DFT results

monoclinic ordered Ga0.75Al0.25P0.375As0.625 in Pm, #6, V_{As}^× (site 1 of 5), periodic cell with 32 atoms by DFT-r2SCAN → mean outward shift of the defect site's first shell of neighbours -0.188 Å, largest shift of a host atom 0.757 Å
(111)-oriented L12 Mn3Sb surface in Pm-3m, #221, thickness t = 4.3 Å by DFT (LDA) → density of states within about 0.2 eV of the Fermi level 1.193 states/eV per atom, spin polarisation near the Fermi level -38.05 %, largest spin moment on one atom 3.212 μB
monoclinic palladium(II) selenite (PdSeO3) in P21/m, #11 by M06-SX → computed band gap 3.63 eV [lab value: PdSeO3 (P21/m): optical gap 2.71 eV (nanostructure, 2 layers, UV-vis absorption)]
Ag2HPS4 in P1 by DFT-r2SCAN → lattice constant a 5.567 Å, lattice constant b 5.618 Å, lattice constant c 6.273 Å, density 3.934 g/cm³, mean distance to the nearest neighbour 1.979 Å, mean distance from Ag to its 4 nearest neighbours 2.614 Å